DFT results

DFT-PBEsol gives BAlSb2 in P3m1 a density of states N(E) averaged over approximately EF ± 0.2 eV of 0.114 states/eV per atom.

PET-OMat-S (machine-learned potential) gives PdAuZn2Ge2 in R3m a Voigt–Reuss–Hill shear modulus of 9.35 GPa, an E_Hill of 27.09 GPa, an elastic stiffness constant C11 of 105.1 GPa, an elastic stiffness constant C12 of 81.84 GPa, an elastic stiffness constant C13 of 78.08 GPa and an elastic stiffness constant C33 of 110.9 GPa.

rev-vdW-DF2 predicts that TiMo2ReTe8 in P-6m2, hexagonal (at 3 GPa) has a calculated E_gap of 0.00 eV.

PET-OMat-S (machine-learned potential) predicts that vanadium dioxide(B) (ε_biax = +1.6% in the (001) plane) has a strain energy of 1.537 meV per atom and an average in-plane stress (σxx + σyy)/2 (tensile > 0) of 1.765 GPa.

DFT-PBEsol predicts that Mn5FeSn2 in Amm2, orthorhombic (at 5 GPa) has a lattice constant a of 4.189 Å, a cell length b of 5.317 Å, a length of lattice vector c of 9.200 Å, a crystal density of 9.205 g/cm³, a mean nearest-neighbour distance of 2.471 Å and a shortest Sn–neighbor distance in the first coordination shell of 2.658 Å.

DFT-PBE gives LaFe9In2 in P4/mbm, tetragonal a lattice constant a of 8.475 Å and a length of lattice vector c of 5.062 Å.

SevenNet-0+D3(BJ) (machine-learned potential) gives Zn4S2SeTe in P3m1 a bulk modulus B0 of 66 GPa.

GW (G₀W₀@LDA) gives HfSSe in P2/m (-0.5% uniaxial strain along [001]) a calculated min. direct gap of 1.170 eV.

DFT-PBE gives ZrGa8 in I4/mmm an atomic volume of 18.3 Å3/atom.

DFT-PBE predicts that rock-salt zirconium nitride in Fm-3m, cubic has an atomic volume of 12.2 Å3/atom. In experiments on it, the volume is 11.99 Å³/atom (diffraction).

rVV10 gives Ni3Pd in Pmmn, orthorhombic (FM state) a calculated E_gap of 0.00 eV.

r2SCANh+D4 gives ordered CuInS1.5Se0.5 in C2, monoclinic (+0.5% strain applied along the [010] axis) a calculated min. direct gap of 0.928 eV. Measurements on CuInS1.5Se0.5 (alloy, I-42d) find a band gap of 1.3 eV (film, spray pyrolysis).